DFT results

Compound	Space group	System	Method	Remark	Result	expt.
SiS2-type beryllium dibromide	-	neutral F interstitial (F$_{\mathrm{i}}$), 30-atom cell	r²SCAN+D3(BJ)	-	total spin moment per cell 1 μ_B; highest spin moment of any atom 0.139 μ_B	-
Pt$_{3}$Au	Pm-3m	-	DFT-PBE	doubtful	⟨v$_{F}$⟩ 3.480 10⁵ m/s	-
GaAlNP	P3m1	-	DFT-PBE	doubtful	elastic stiffness coefficient c$_{44}$ 50.36 GPa; Hill-averaged Poisson ratio 0.278; Vickers hardness (empirical model) 7.950 GPa; longitudinal sound velocity v$_{l}$ (polycrystalline) 6.812 km/s; polycrystalline transverse sound velocity 3.776 km/s; elastic-constant Debye temperature T$_{D}$ 497.7 K	-
MgCrO$_{4}$ (magnesium chromate(VI))	Cmcm	-	DFT-PBEsol	-	computed widest DOS gap near the Fermi level E$_{F}$ 2.310 eV; computed energy gap between occupied and unoccupied states 2.310 eV	-
(0001)-oriented Mo$_{3}$InSe$_{3}$ surface	P6$_{3}$/m	11.1 Å film	DFT-r2SCAN	-	WF 4.53 eV	-
NiS (nickel sulphide)	Fm-3m	(1 1 0) face, 13.2 Å film	DFT-r2SCAN	-	computed bandgap 0.00 eV	bulk NiS (hexagonal NiAs-type, low-temperature phase, P63/mmc): band gap 0.15 eV (single crystal, optical reflectivity)
ilmenite zinc tin trioxide	-	-	SevenNet-0 (machine-learned potential)	-	ΔH$_{f}$ -1.55 eV/atom	-
ordered W$_{0.5}$Mo$_{0.5}$	-	(010)-oriented film, about 9 Å thick ({110} on the underlying cubic axes), with Ru for the outermost Mo	DFT-PBEsol	-	mean density of states in a window of roughly ±0.2 eV centred on E$_{F}$ 1.150 states/eV per atom	-